First-principles data

ZnCd<sub>4</sub>SSe<sub>4</sub> (space group Imm2, orthorhombic) was studied in hybrid DFT (HSE06), where its theoretical smallest direct gap equals 1.673 eV.
Within DFT (r2SCAN), AlB2-type chromium diboride ((11-20) in-plane biaxial strain of +1.5%) is found to have an electronic DOS in a window of about ±0.2 eV centered on the Fermi energy of 0.386 states/eV per atom, an average band velocity magnitude at E<sub>F</sub> of 3.316 10⁵ m/s, a spin polarisation in the vicinity of the Fermi level of 65.39 %, a largest single-site spin moment (m<sub>max</sub>) of 2.149 μ_B, a strain energy E<sub>s</sub> of 5.800 meV per atom and a direction-averaged in-plane stress σ<sub>ip</sub> (positive for tension) of 7.793 GPa. In experiments on unstrained CrB2 (hexagonal C32 (AlB2-type), P6/mmm), the ordered moment is 0.5 μB (single crystal, for Cr, neutron scattering).